orthorhombic GeN2Zn
functional: DFT (PBEsol)
average volume per atom: 11.3 Å3/atom
experiment: volume = 11.40 Å³/atom (diffraction)

molybdenum nickel germanide (MoNi14Ge) [P4/mmm], point defect Cu_Ni (site 4 of 5), 1 in 28
functional: r2SCAN meta-GGA
electronic density of states near the Fermi level (within about 0.4 eV): 0.953 states/eV per atom
net spin magnetisation per cell: 11.44 μB
largest atomic spin magnetic moment: 0.920 μB

ZrTi3Se8, neutral Zr-on-Ti antisite in a sheet, 36-atom cell, from the pure elements
functional: PET-OMat-S (machine-learned potential)
formation energy: -0.65 eV

Hf-Au compound HfAu8 [I4/mmm]
functional: vdW-DF2
electronic density of states near the Fermi level (within about 0.4 eV): 0.484 states/eV per atom

D019 Fe3Ga [P6_3/mmc], point defect Ni_Ga, 1 in 6
functional: r2SCAN meta-GGA
electronic density of states near the Fermi level (within about 0.4 eV): 0.714 states/eV per atom
spin polarization ratio near the Fermi energy: -54.99 %
net spin magnetisation per cell: 47.1 μB
largest atomic spin magnetic moment: 2.782 μB

magnesium mercury zinc sulfide (Mg2HgZnS4) [I-42m], (100) slab, 5.7 Å film
functional: HISS+SOC
EA: 3.41 eV

Al4AsGaP4 [Cm], (010) slab, 5.8 Å film
functional: r2SCAN meta-GGA
ionization potential (IP): 5.72 eV

GaNOZn [Pmc2_1]
functional: vdW-DF-cx
average volume per atom: 11.9 Å3/atom

AsIn5P3Sb [Cm], point defect V_P (q = 0) (site 3 of 3), 30-atom cell, from the pure elements
functional: DFT (PBEsol)
formation energy: 2.42 eV

ytterbium gold silicide (YbAu2Si2) [I4/mmm]
functional: r²SCAN+SOC
remark: doubtful
electronic density of states near the Fermi level (within about 0.2 eV): 1.712 states/eV per atom

As5B6Sb [Pm]
functional: r2SCAN meta-GGA
calculated largest eigenvalue gap in the neighborhood of the Fermi level: 1.067 eV
calculated E_LUMO − E_HOMO: 1.067 eV

niobium tungsten molybdenum sulfide (NbW2Mo2S10) [Cm]
functional: r2SCAN meta-GGA
remark: doubtful: it includes the strain energy of another functional's geometry
ΔE_f: -1.01 eV/atom

TaPt8 [I4/mmm]
functional: DFT (PBEsol)
stiffness matrix element C33: 384.2 GPa
stiffness matrix element C44: 126.5 GPa
ν_VRH: 0.345
longitudinal acoustic velocity (polycrystalline average): 4.453 km s⁻¹
polycrystalline shear wave velocity: 2.167 km s⁻¹
elastic-constant Debye temperature T_D: 292.9 K

calcium indium fluoride (CaInF6), film with its surfaces parallel to the (001) planes, about 13 Å thick
functional: DFT (PBEsol)
cell length a: 6.092 Å
mean nearest-neighbour (NN) spacing: 2.088 Å
height difference Δz between the highest and lowest atoms: 12.79 Å

sodium thallium bismuth iodide (NaTl2BiI6) [R3]
functional: r2SCAN meta-GGA
ΔE_f: -0.93 eV/atom

lanthanum iridium germanide (LaIr4Ge6), film with its surfaces parallel to the (001) planes, about 9 Å thick (on the ordered crystal's own axes)
functional: HSE12s+SOC
calculated band gap: 0.00 eV

AlAsGaSb [R3m], point defect Zn_Ga (next to 4 As), 1 in 8
functional: DFT (PBEsol)
substitutional energy: 0.37 eV

cadmium zinc oxide (CdZn7O8) [Pmm2], point defect V_Zn (q = 0) (site 4 of 4), 32-atom cell
functional: r2SCAN meta-GGA
remark: doubtful: the moment doesn't fit the electron count, so bands are partly filled on this k-mesh
net spin magnetisation per cell: 1.868 μB
largest atomic spin magnetic moment: 0.366 μB

Rh-Cu-Al compound Rh14CuAl [P4/mmm], point defect Al_Rh (q = 0) (site 4 of 5), 32-atom cell
functional: r²SCAN+SOC
electronic density of states near the Fermi level (within about 0.4 eV): 1.162 states/eV per atom

BaCuBi [I41md]
functional: r²SCAN+SOC
electronic density of states near the Fermi level (within about 0.2 eV): 0.079 states/eV per atom

Bi3S6Sb [Cmc2_1], (110) slab, 8.5 Å film
functional: WC
ionization potential (IP): 5.29 eV

Y2NiPdAs2 [Pmc21]
functional: DFT (PBEsol)
electronic density of states near the Fermi level (within about 0.4 eV): 0.392 states/eV per atom

lanthanum chromium arsenide (LaCrAs2) [R-3m], (11-20) slab, 6.0 Å film
functional: HSEsol
calculated band gap: 0.00 eV

CaRhSb2 [P4/nmm], (100) surface, 8.6 Å film
functional: BLYP
calculated band gap: 0.00 eV

HfNbS2Te2 [P2/m], sheet, 1 layer
functional: DFT (PBEsol)
E_vac − E_F: 4.77 eV

Ni-Fe compound Ni3Fe [P4/nmm], (100) slab, 4.9 Å film
functional: r²SCAN+rVV10
E_vac − E_F: 4.35 eV

SrMg2O3 [Immm]
functional: DFT (PBEsol)
calculated band gap: 3.28 eV

calcium bismuth oxide (CaBi2O4) [Fdd2], (010) slab, 8.9 Å film
functional: HSE06 hybrid DFT
calculated smallest direct gap: 3.398 eV

Zn3SeTe2 [Cc]
functional: HISS+SOC
m_e*: 0.13 m0

low cristobalite (O2Si), point defect C_O, 12.5% C
functional: HSE06 hybrid DFT
calculated largest eigenvalue gap in the neighborhood of the Fermi level: 3.756 eV
calculated E_LUMO − E_HOMO: 3.756 eV
net spin magnetisation per cell: 2 μB
largest atomic spin magnetic moment: 1.031 μB
experiment: undoped O2Si (amorphous): band gap = 8.8 eV (photoconductivity threshold taken as the gap)

TiPtTe4 [P-3m1], Al substituting for Pt, 1 in 4
functional: BEEF-vdW
substitutional energy: 0.24 eV

strontium yttrium silver selenide (SrYAgSe3) [P2_1/m], (100) slab, 8.0 Å film
functional: WC
EA: 4.16 eV